{"formula": "ordered Sc0.75Al0.25N", "sg": "C2/m, #12", "case": "at 6 GPa", "xc": "r²SCAN", "lattice constant a [Å]": 10.22, "lattice constant b [Å]": 3.087, "lattice constant c [Å]": 5.366, "density [g/cm³]": 4.334, "mean distance to the nearest neighbour [Å]": 2.148, "mean distance from the Al site to its 6 nearest neighbours [Å]": 2.122}
{"formula": "CaHfAs2", "sg": "R-3m, #166", "case": "-1% biaxial strain in the (0001) plane", "xc": "GGA-PBEsol", "lattice constant a [Å]": 3.849, "lattice constant c [Å]": 20.34, "density [g/cm³]": 7.032, "mean distance to the nearest neighbour [Å]": 2.748, "shortest distance from Ca to its first shell of neighbours [Å]": 2.897, "longest distance from Ca to its first shell of neighbours [Å]": 2.897}
{"formula": "ordered Ge0.5Si0.5O2", "sg": "P63mc, #186", "xc": "GGA-PBE", "lattice constant a [Å]": 5.463, "lattice constant c [Å]": 8.915, "density [g/cm³]": 2.374, "mean distance to the nearest neighbour [Å]": 1.635}
{"formula": "Gd4Pt7Si2", "sg": "Pbam", "xc": "PBE+U", "lattice constant a [Å]": 6.982, "lattice constant b [Å]": 17.07, "lattice constant c [Å]": 4.128}
{"formula": "CaSnPb2", "sg": "P4/mmm, #123", "xc": "r²SCAN", "lattice constant a [Å]": 4.861, "lattice constant c [Å]": 4.877, "density [g/cm³]": 8.260, "mean distance to the nearest neighbour [Å]": 3.437}
{"formula": "SrCo2P2O8", "sg": "P-1", "experimental value": "a = 5.021, b = 8.659 Å (295 K, powder X-ray diffraction, on the paper's own axes)", "xc": "PBE+U", "lattice constant a [Å]": 5.079, "lattice constant b [Å]": 8.729, "lattice constant c [Å]": 9.403}
{"formula": "TiNaTeSe", "sg": "R3m, #160", "case": "at 8 GPa", "xc": "GGA-PBEsol", "lattice constant a [Å]": 3.595, "density [g/cm³]": 5.774, "mean distance to the nearest neighbour [Å]": 2.628, "mean distance from the Ti site to its 6 nearest neighbours [Å]": 2.620}
{"formula": "WMo2Si6", "sg": "C222, #21", "case": "+2% biaxial strain in the (010) plane", "xc": "r²SCAN", "lattice constant a [Å]": 4.677, "lattice constant b [Å]": 7.873, "lattice constant c [Å]": 6.720, "density [g/cm³]": 7.305, "mean distance to the nearest neighbour [Å]": 2.593, "shortest distance from Si to its first shell of neighbours [Å]": 2.581}
{"formula": "YTaS2", "sg": "R-3m", "xc": "GGA-PBE", "lattice constant a [Å]": 3.810, "lattice constant c [Å]": 17.41, "density [g/cm³]": 7.599, "mean distance to the nearest neighbour [Å]": 2.598}
{"formula": "zinc-blende gallium antimonide", "experimental value": "a = 6.096 Å (zincblende, 298 K), density = 5.61 g/cm³ (300 K)", "xc": "GGA-PBEsol", "lattice constant a [Å]": 6.112, "density [g/cm³]": 5.571, "mean distance to the nearest neighbour [Å]": 2.646, "shortest distance from Sb to its first shell of neighbours [Å]": 2.646, "longest distance from Sb to its first shell of neighbours [Å]": 2.646}
{"formula": "BaPbHf2O6", "sg": "P4/mmm", "xc": "r²SCAN", "lattice constant a [Å]": 5.875, "lattice constant c [Å]": 4.156, "density [g/cm³]": 9.233, "mean distance to the nearest neighbour [Å]": 2.249, "shortest distance from Ba to its first shell of neighbours [Å]": 2.937, "longest distance from Ba to its first shell of neighbours [Å]": 2.938}
{"formula": "CuGaSTe", "sg": "I212121, #24", "case": "-2.4% biaxial strain in the (010) plane", "xc": "GGA-PBE", "lattice constant a [Å]": 5.571, "lattice constant b [Å]": 5.923, "lattice constant c [Å]": 11.15, "density [g/cm³]": 5.287, "mean distance to the nearest neighbour [Å]": 2.408, "shortest distance from Te to its first shell of neighbours [Å]": 2.582}
{"formula": "ordered AgNaCl1.5Br0.5", "sg": "Pmm2, #25", "case": "+2.4% biaxial strain in the (001) plane", "xc": "GGA-PBE", "lattice constant a [Å]": 4.164, "lattice constant b [Å]": 5.928, "lattice constant c [Å]": 7.811, "density [g/cm³]": 3.858, "mean distance to the nearest neighbour [Å]": 2.810, "shortest distance from Na to its first shell of neighbours [Å]": 2.787}
{"formula": "In2BSbAs2", "sg": "Imm2, #44", "case": "-1.5% biaxial strain in the (001) plane", "xc": "GGA-PBEsol", "lattice constant a [Å]": 3.990, "lattice constant b [Å]": 11.92, "lattice constant c [Å]": 6.020, "density [g/cm³]": 5.940, "mean distance to the nearest neighbour [Å]": 2.295, "shortest distance from B to its first shell of neighbours [Å]": 2.066}
{"formula": "GeSb2Se2Te2", "sg": "Imm2, #44", "xc": "LDA", "lattice constant a [Å]": 5.776, "lattice constant b [Å]": 5.850, "lattice constant c [Å]": 11.58, "density [g/cm³]": 6.191, "mean distance to the nearest neighbour [Å]": 2.710}
{"formula": "ordered Hf0.5Zr0.5O2", "sg": "Pc, #7", "case": "-0.5% biaxial strain in the (001) plane", "xc": "GGA-PBEsol", "lattice constant a [Å]": 5.023, "lattice constant b [Å]": 5.001, "lattice constant c [Å]": 5.249, "density [g/cm³]": 8.406, "mean distance to the nearest neighbour [Å]": 2.056, "shortest distance from O to its first shell of neighbours [Å]": 2.025}
{"formula": "BaSnS2", "sg": "P21/c, #14", "case": "+2% uniaxial strain along [010]", "experimental value": "BaSnS2 (monoclinic, P21/c): a = 6.092, b = 12.162, c = 6.246 Å (P21/c setting, powder XRD, on the paper's own axes); unstrained BaSnS2 (monoclinic, P21/c): density = 4.6298 g/cm³ (from X-ray cell)", "xc": "r²SCAN", "lattice constant a [Å]": 6.125, "lattice constant b [Å]": 12.57, "lattice constant c [Å]": 6.292, "density [g/cm³]": 4.419, "mean distance to the nearest neighbour [Å]": 2.712, "shortest distance from Ba to its first shell of neighbours [Å]": 3.166}
{"formula": "bronze-phase titanium dioxide", "case": "+3% biaxial strain in the (001) plane", "experimental value": "TiO2 (C2/m): a = 12.197, b = 3.754, c = 6.535 Å (on the paper's own axes); unstrained TiO2 (TiO2(B), monoclinic, C2/m): density = 3.73 g/cm³", "xc": "GGA-PBEsol", "lattice constant a [Å]": 12.54, "lattice constant b [Å]": 3.846, "lattice constant c [Å]": 6.421, "density [g/cm³]": 3.592, "mean distance to the nearest neighbour [Å]": 1.873, "shortest distance from Ti to its first shell of neighbours [Å]": 1.767}
{"formula": "Pt3NiAl4", "sg": "R3", "case": "-0.5% biaxial strain in the (0001) plane", "xc": "GGA-PBEsol", "lattice constant a [Å]": 6.772, "lattice constant c [Å]": 8.353, "density [g/cm³]": 11.29, "mean distance to the nearest neighbour [Å]": 2.505, "shortest distance from Ni to its first shell of neighbours [Å]": 2.508, "longest distance from Ni to its first shell of neighbours [Å]": 2.596}
{"formula": "florenskyite (TiFeP)", "xc": "GGA-PBE", "lattice constant a [Å]": 5.996, "lattice constant b [Å]": 3.615, "lattice constant c [Å]": 6.792}
{"formula": "h-boron nitride", "case": "+3% uniaxial strain along [0001]", "experimental value": "unstrained BN (graphite-like layered, P63/mmc): a = 2.49 Å; unstrained BN (hexagonal (h-BN), P63/mmc): density = 2.18 g/cm³", "xc": "r²SCAN+rVV10", "lattice constant a [Å]": 2.502, "lattice constant c [Å]": 6.728, "density [g/cm³]": 2.260, "mean distance to the nearest neighbour [Å]": 1.444, "shortest distance from B to its first shell of neighbours [Å]": 1.444, "longest distance from B to its first shell of neighbours [Å]": 1.444}
{"formula": "WTi2VO8", "sg": "C222", "case": "+3.6% uniaxial strain along [010]", "xc": "GGA-PBEsol", "lattice constant a [Å]": 5.424, "lattice constant b [Å]": 9.451, "lattice constant c [Å]": 5.424, "density [g/cm³]": 5.476, "mean distance to the nearest neighbour [Å]": 1.923, "shortest distance from V to its first shell of neighbours [Å]": 1.968}
{"formula": "Ca4BiAs", "sg": "I4mm, #107", "xc": "GGA-PBEsol", "lattice constant a [Å]": 4.649, "lattice constant c [Å]": 16.30, "density [g/cm³]": 4.187, "mean distance to the nearest neighbour [Å]": 3.071, "shortest distance from Ca to its first shell of neighbours [Å]": 3.012, "longest distance from Ca to its first shell of neighbours [Å]": 3.864}
{"formula": "Ti3Hf2C2N3", "sg": "R3m, #160", "xc": "GGA-PBE", "lattice constant a [Å]": 3.134, "lattice constant c [Å]": 38.03, "density [g/cm³]": 8.728, "mean distance to the nearest neighbour [Å]": 2.189, "shortest distance from Ti to its first shell of neighbours [Å]": 2.150, "longest distance from Ti to its first shell of neighbours [Å]": 2.204}